Calculated properties

In2GaSb3 (P3m1); vdW-DF-cx (remark: doubtful: it includes the strain energy of another functional's geometry); formation energy 0.0 eV atom⁻¹
orthorhombic ZrHf2N (#65), uniaxial strain ∥ [010]: +2.4%; r2SCAN; maximum first-shell bond length around nitrogen 2.408 Å; strain averaged over the two transverse directions -0.553 %
trigonal Ba3P2O2Se6 (#164), +1.5% (0001) biaxial strain; r2SCAN; computed min. direct gap 1.461 eV
Ti6CuTe2 (P-62m); HISS; computed band gap 0.0 eV
LuScIn (P4/nmm); HSE06; computed band gap 0.0 eV
MgZn3Se3Te (R3m); optB88-vdW (remark: doubtful: it includes the strain energy of another functional's geometry); formation energy -0.8 eV atom⁻¹
orthorhombic Y2Se3 (diyttrium triselenide) (#70); r2SCAN; lowest q = 0 optical phonon frequency ν_opt (minus sign if imaginary) 44.43 cm⁻¹
BiNbO4 (Cmc21); LDA; atomic volume 13 Å³/atom [experimental value: BiNbO4 (P-1): volume 13.55 Å³/atom (diffraction)]